First-principles data

1. FeFrF₆ (R3̄m): hybrid DFT (HSE06) a-axis lattice constant 8.053 Å, length of lattice vector c 8.171 Å, crystal density 4.265 g/cm3, avg. NN distance r_NN 1.931 Å
2. ZnRh₄La₂Ge₃ (P4̄m2): DFT-PBEsol bulk elastic modulus 141 GPa
3. RhNb₃ (Pm3̄n): DFT (r2SCAN) V/N 17.0 Å³ per atom; vs measured: volume = 16.73 Å³/atom (diffraction)
4. MoSSe (Pnma): DFT (r2SCAN) calculated bandgap 0.00 eV; vs measured: MoSSe (Janus 1H monolayer, P3m1): optical gap = 1.75 eV (monolayer, 77 K, photoluminescence)